Computed values

At the r2SCANh level, tetragonal Na$_{3}$SbS$_{4}$ (space group P$\bar{4}$2$_{1}$c, tetragonal) shows an ESW width vs Na of 0.36 V.
According to r2SCAN, LiVO2 (space group Fd-3m) (remark: the magnetic order is undecided) has a highest magnetic moment on any atom of 1.40 Bohr magnetons and a net magnetization of 0.00 T.
According to r2SCAN, the (001) surface of BaBe2N2 (space group I4/mcm) has a VBM depth below vacuum of 1.2 eV.
At the r2SCAN+U level, Ni$_{2}$NbO$_{5}$ (space group P1, triclinic) (remark: the magnetic order is undecided) shows a highest magnetic moment on any atom of 1.61 Bohr magnetons, a net magnetization of 0.00 T and an energy of the lowest non-ferromagnetic order relative to the ferromagnetic state of -1 meV per magnetic atom.
According to r2SCAN, BaIr$_{2}$O$_{5}$ (space group C2/m, monoclinic) (remark: the magnetic order is undecided) has a highest magnetic moment on any atom of 0.53 Bohr magnetons, a net magnetization of 0.02 T, a Fermi-level spin polarization magnitude of 1 % and an energy of the lowest non-ferromagnetic order relative to the ferromagnetic state of -8 meV per magnetic atom.
According to r2SCAN, Ga$_{2}$V$_{5}$S$_{8}$ (space group P1, triclinic) has a ΔE$_{f}$ of -1.1 eV/atom.
At the r2SCAN+U level, FeRe$_{3}$O$_{12}$ (space group P6$_{3}$/m, hexagonal) shows a calculated band gap of 2.8 eV.
At the r2SCAN+rVV10 level, ordered Hf$_{0.5}$Zr$_{0.5}$O$_{2}$ (space group Cmmm, orthorhombic) shows a density ρ of 7.31 g/cm3 and an atomisation energy per atom of 7.78 eV/atom.
At the r2SCAN level, Zn6TcO8 (space group Fm-3m) shows a ΔE$_{f}$ of -1.5 eV/atom.
According to r2SCAN, GeN (space group P$\bar{1}$, triclinic) has a magnetic moment of 0.0 μB per atom.
According to the RPA on a second structure type (on r2SCAN's orbitals), MgSnN2 (space group R-3m) (type: chalcopyrite) has a RPA relative energy of the chalcopyrite phase of -26 meV per atom and a magnitude of the RPA energy difference from the chalcopyrite phase of 26 meV per atom.
At the r2SCAN level, NaCaSb (space group F-43m) shows an atomic volume of 33 A^3/atom.
At the r2SCAN+rVV10 level, LaTiAs2 (space group Pbcm) shows an atomic volume of 24 A^3/atom.
At the r2SCAN level, Au$_{3}$HSe$_{2}$O$_{8}$ (space group C2/m, monoclinic) shows a ΔE$_{f}$ of -0.5 eV/atom.
According to r2SCAN, HfNbNi$_{2}$ (space group Pm, monoclinic) has a density of states at the Fermi level of 0.76 per eV per atom.
Measurements on BaAgAs (P63/mmc) find a volume of 27.32 Å³/atom (diffraction). According to AFQMC on the volume (with the RPA's size correction), BaAgAs (space group P63/mmc) has a bulk modulus from auxiliary-field quantum Monte Carlo of 54 GPa, a volume from auxiliary-field quantum Monte Carlo of 27.22 A^3/atom and a relative AFQMC correction to the equilibrium volume of -0.3 %.
At the r2SCAN level, Ba2CrRuO6 (space group P6_3mc) shows a magnetic moment of 0.6 μB per atom.
At the HSEsol level, Cs$_{2}$RbNbSe$_{4}$ (space group P2$_{1}$/c, monoclinic) shows a calculated band gap of 2.9 eV.
According to DD-RSH-CAM with spin-orbit coupling, KBa$_{4}$Bi$_{3}$O (space group I4/mcm, tetragonal) has a calculated band gap of 1.3 eV.
At the r2SCAN level, CaSn(CO$_{3}$)$_{2}$ (space group P2$_{1}$, monoclinic) shows a ΔE$_{f}$ of -1.9 eV/atom.
According to r2SCAN, a (11$\bar{2}$0)-oriented TiCr$_{3}$Al$_{2}$ surface (space group P$\bar{3}$m1, trigonal) has an electron work function of 4.7 eV.
At the r2SCAN+U level, HoCdMnScO$_{6}$ (space group R3, rhombohedral) (remark: 4f moments left out; the magnetic order is undecided) shows a highest magnetic moment on any atom of 2.67 Bohr magnetons, a net magnetization of 0.29 T and an energy of the lowest non-ferromagnetic order relative to the ferromagnetic state of 0.0 meV per magnetic atom.
According to HSE06, K3HSe2O8 (space group C2/m) has a calculated minimum direct band gap of 5.90 eV.
At the r2SCAN+U level, Ga$_{3}$TiO$_{6}$ (space group Cm, monoclinic) shows a ΔE$_{f}$ of -2.3 eV/atom.
At the r2SCAN level, NbSn (space group P213) shows a magnetic moment of 0.0 μB per atom.
At the r2SCAN level, Ti$_{2}$CuSn (space group I4/mmm, tetragonal) shows a highest magnetic moment on any atom of 0.94 Bohr magnetons, a net magnetization of 0.00 T and a Fermi-level spin polarization magnitude of 3 %.
According to r2SCAN, Sr$_{2}$YBiSe$_{5}$ (space group Pnma, orthorhombic) has an atomic volume of 30 A^3/atom.
According to r2SCAN, MgB$_{7}$ (space group Imma, orthorhombic) has a ΔE$_{f}$ of -0.2 eV/atom.
At the r2SCAN level, a (015)-oriented WMn$_{2}$B$_{4}$ surface (space group Immm, orthorhombic) shows an electron work function of 4.5 eV.
According to HSE06, Sr$_{3}$BiMnFeSb$_{2}$O$_{12}$ (space group Cc, monoclinic) has a calculated band gap of 2.1 eV.
According to r2SCAN, Zr$_{12}$O$_{11}$ (space group Pmm2, orthorhombic) (non-spin-polarized) has a density ρ of 6.86 g/cm3, an atomisation energy per atom of 7.10 eV/atom and a density of states at the Fermi level of 0.017 per eV per atom.
Measurements on CuFeO2 (delafossite, R-3m) find a density of 5.41 g/cm³ (natural mineral). According to HSE06, CuFeO$_{2}$ (space group R$\bar{3}$, rhombohedral) has a calculated minimum direct band gap of 2.34 eV, a density ρ of 4.02 g/cm3 and a ΔE vs. competing phases of 121 meV per atom.